Task: estimate the DFT-r2SCAN result for FeCr2S4 (C2/m) (-0.8% biaxial strain in the (001) plane).
Answer: volume 13 Å³/atom
Experiment gives unstrained FeCr2S4 (Fd-3m) a volume of 17.85 Å³/atom (diffraction).

Q: What does DFT-r2SCAN give for KBiSSe (R3m)?
A: The density is 5.160 g/cm³, the mean distance to the nearest neighbour is 2.974 Å, the lattice constant a is 4.204 Å, the lattice constant c is 22.65 Å and the mean distance from the K site to its 6 nearest neighbours is 3.253 Å.

Q: What does DFT-PBEsol give for WCo₂Ni (I4/mmm)?
A: The elastic constant C13 is 238.8 GPa, the elastic constant C33 is 417.2 GPa, the elastic constant C44 is 177.0 GPa, the Poisson's ratio (Hill average) is 0.301, the longitudinal speed of sound in a polycrystal is 6.010 km/s and the transverse speed of sound in a polycrystal is 3.206 km/s.

Q: What does TASK give for AlB₄N₃P₂ (R3m) (-1% isotropic strain within the (0001) plane)?
A: The calculated band gap is 0.6 eV.